r²SCAN predicts that K2NaPuF6 (P21/c, no. 14) has a calculated Eg^dir of 1.42 eV and a calculated band gap with SOC of 1.25 eV.

HSE predicts that orthorhombic zirconium molybdate has a calculated Eg^dir of 4.78 eV and a calculated band gap with SOC of 4.63 eV.

HSE predicts that Sn5Se4 (P21/c, no. 14) has a calculated Eg^dir of 0.77 eV, a calculated band gap with SOC of 0.35 eV and a calculated minimum vertical band gap in the presence of SOC of 0.76 eV.

r²SCAN+rVV10 predicts that LiTlHg2Br6 (C2/c, no. 15) has a calculated Eg^dir of 2.02 eV and a calculated band gap with SOC of 2.01 eV.

HSE gives Li2Sc2NiPdPb2 (P-4m2) a calculated Eg^dir of 0.56 eV, a calculated band gap with SOC of 0.33 eV and a calculated minimum vertical band gap in the presence of SOC of 0.55 eV.

HSE predicts that Ca2Zn2As3 (C2/m) has a calculated Eg^dir of 0.86 eV and a calculated band gap with SOC of 0.81 eV.

HSE gives lithium hexafluorotantalate (Fm-3m, no. 225) a calculated Eg^dir of 8.48 eV, a calculated band gap with SOC of 8.33 eV and a calculated minimum vertical band gap in the presence of SOC of 8.33 eV.

HSE gives scheelite-type hafnium silicate a calculated Eg^dir of 6.89 eV, a calculated band gap with SOC of 6.71 eV and a calculated minimum vertical band gap in the presence of SOC of 6.87 eV. When HfSiO4 (amorphous) is measured, the band gap is 6.0 eV.

HSE gives CsCl-type calcium telluride a calculated Eg^dir of 0.37 eV, a calculated band gap with SOC of 0.36 eV and a calculated minimum vertical band gap in the presence of SOC of 0.36 eV. As measured, CaTe (Fm-3m) has an optical gap of 4.1 eV.

HSE gives C10H4O9Sr2 (C2/c, no. 15) a calculated Eg^dir of 4.19 eV and a calculated band gap with SOC of 4.19 eV.

HSE predicts that MgMn4O8 (C2/m, no. 12) has a calculated Eg^dir of 2.80 eV.

HSE predicts that Np(PO4)F (P21/c, no. 14) has a calculated Eg^dir of 3.69 eV.

HSE predicts that CaCrAmO4 (P-1, no. 2) has a calculated Eg^dir of 3.01 eV.

HSE predicts that C15H12ClN5O (P21, no. 4) has a calculated Eg^dir of 3.89 eV and a calculated band gap with SOC of 3.81 eV.

HSE predicts that Hg2SBrCl (C2/m) has a calculated Eg^dir of 2.82 eV, a calculated band gap with SOC of 2.56 eV and a calculated minimum vertical band gap in the presence of SOC of 2.82 eV.

HSE gives Ba2SrTeO6 (C2/m) a calculated Eg^dir of 5.35 eV, a calculated band gap with SOC of 5.28 eV and a calculated minimum vertical band gap in the presence of SOC of 5.36 eV.